DFT results

| Formula | Symmetry | Method | Mean atomic volume [Å3/atom] | measured |
|---|---|---|---|---|
| Ga4Rb4Sb12SnZn6 | I-43m | r2SCAN | 28.5 | - |
| DyN6Sc2Ta3 | P6_3/mcm | r2SCAN | 11.2 | - |
| Mn2NTe | P4/nmm | r2SCAN | 18.8 | - |
| GeN4Si2 | P2_1/m | r2SCAN | 11.0 | - |
| As4CdIn2Sn | I-4 | r2SCAN+rVV10 | 28.0 | - |
| BeIn2S4 | Pnma | r2SCAN | 20.5 | - |
| NaTa3Ir3CuSnGeSb2 | R3m | r2SCAN | 19.5 | - |
| 1T-platinum ditelluride | - | r2SCAN+D4 | 25.1 | volume = 24.43 Å³/atom (diffraction) |
| Tl3Zr | I4/mmm | r2SCAN+rVV10 | 23.9 | - |
| CdInSbTe2Zn | Cc | r2SCAN+rVV10 | 32.4 | - |
| FSbSe2Sr | P4/nmm | vdW-DF-cx | 23.8 | - |
| Ga2MgN4Si | R-3 | r2SCAN | 16.3 | - |
| AlGeLaO6Sr | F-43m | HSE06 | 10.9 | - |
| CdCu2GeS2Se2 | C2 | HSE06 | 21.7 | - |
| GeMnO4 | Pmn2_1 | HSEsol | 9.0 | - |
| InGaN2 | Pna21 | r2SCAN | 13.3 | - |
| Cu2O4Si | P4_2/mcm | r2SCAN+U | 11.1 | - |
| CeO8Pd6 | Pm-3 | r2SCAN | 12.7 | - |
| TmTa5B12 | P6/mmm | r2SCAN | 9.4 | - |
| S3SbSc | Pnma | r2SCANh | 23.7 | - |
| Ca3Si7SrZn | P-6m2 | r2SCAN | 21.1 | - |
| Li2N4Zr3 | R-3m | r2SCAN | 10.8 | - |
| Ca2FGa2GeInO12Si2 | P2_1/m | r2SCAN | 11.9 | - |
| Ir2MoO6 | P4_2/mnm | r2SCAN+U | 10.9 | - |